| crystal | space group | case | method | result | lab value |
|---|---|---|---|---|---|
| orthorhombic Al3BAs2P2 | Fmm2 | - | LDA | volume 18.6 Å³/atom | - |
| orthorhombic Sr4AlGa3O10 | Fmm2 | - | GGA-PBEsol | calculated band gap 1.99 eV | - |
| ZrGe | Cmcm | - | GGA-PBEsol | lowest optical phonon at the zone centre (negative if imaginary) 102.4 cm⁻¹ | - |
| monoclinic InAlBP3 | Cm | - | HSE | calculated band gap 1.27 eV | - |
| monoclinic MoTiSiGe3 | C2 | - | optB88-vdW | density of states within about 0.2 eV of the Fermi level 0.469 states/eV per atom | - |
| GePb5C2 | P3m1 | - | HSE | volume 25.8 Å³/atom | - |
| InVO2 | R-3m | +4.5% shear strain between [0001] and [1-100] | LDA | net magnetic moment 0.41 μB/atom | - |
| orthorhombic Ru | Fmm2 | - | GGA-PBEsol | volume 13.5 Å³/atom | Ru (P63/mmc): volume = 13.55 Å³/atom (diffraction) |
| cubic Ru4AlGe3 | Im-3m | - | r²SCAN | density of states within about 0.4 eV of the Fermi level 0.280 states/eV per atom; shear modulus (Hill average) 88.77 GPa; Young's modulus (Hill average) 236.6 GPa; highest zone-centre vibration of the computed cell 316.9 cm⁻¹; energy of mixing from RuAl and RuGe in the Pm-3m structure -30.94 meV/atom; Poisson's ratio (Hill average) 0.333 | - |
| orthorhombic In2Ga3AlP6 | Pmm2 | - | GGA-PBEsol | bulk modulus 78 GPa | - |
| hexagonal SiSn | P-6m2 | +2% biaxial strain in the (0001) plane | TM | volume 27.4 Å³/atom | - |
| tetragonal AgAuZnSiTe4 | I-4 | - | GGA-PBEsol | transverse speed of sound in a polycrystal 1.627 km/s; elastic Debye temperature 177.6 K | - |
| tetragonal SrCa2CuN | P4/mmm | - | r²SCAN | resistivity times mean free path, ρλ (along c) 20.15 10⁻¹⁶ Ω m² | - |
| V3PdN | Pm-3m | - | GAM | volume 12.3 Å³/atom | - |
| orthorhombic V2Mn3Al | Cmmm | - | PBEsol+DMFT | calculated band gap 0.00 eV | - |
| CaGaSi | Imma | - | GGA-PBEsol | phonon-limited resistivity at 300 K 16.5 μΩ cm | - |
| tetragonal W2RhAl | I4/mmm | - | GGA-PBEsol | formation energy -0.19 eV/atom | - |
| tetragonal Hf2WNi | P4/mmm | - | HSE | volume 17.3 Å³/atom | - |
| RbLiO | P4/nmm | - | HSE | calculated band gap 1.85 eV | - |
| cubic InB3N4 | P-43m | - | r²SCAN | volume 8.1 Å³/atom | - |
| trigonal Hf2TiSe4Te2 | P3m1 | +2.25% shear strain between [11-20] and [0001] | rVV10 | lowest optical phonon at the zone centre (negative if imaginary) 15.92 cm⁻¹ | - |
| Si-III | - | +1.5% biaxial strain in the (110) plane | r²SCAN | density 2.486 g/cm³; mean distance to the nearest neighbour 2.323 Å; shortest distance from Si to its first shell of neighbours 2.321 Å; longest distance from Si to its first shell of neighbours 2.422 Å; strain normal to the (110) plane -0.619 % | Si (Si-III (gamma), cubic, Ia-3): density = 2.559 g/cm³ (metastable, after pressure release) |
| Y3AuAl3Si2 | P-62m | - | LDA | density of states within about 0.2 eV of the Fermi level 0.502 states/eV per atom | - |
| Pd3IrGeSi3 | R3 | - | PET-OMat-S (machine-learned potential) | shear modulus (Hill average) 18.35 GPa; Young's modulus (Hill average) 52.82 GPa; elastic constant C11 193.9 GPa; elastic constant C12 121.5 GPa; elastic constant C13 120.0 GPa; elastic constant C33 190.4 GPa | - |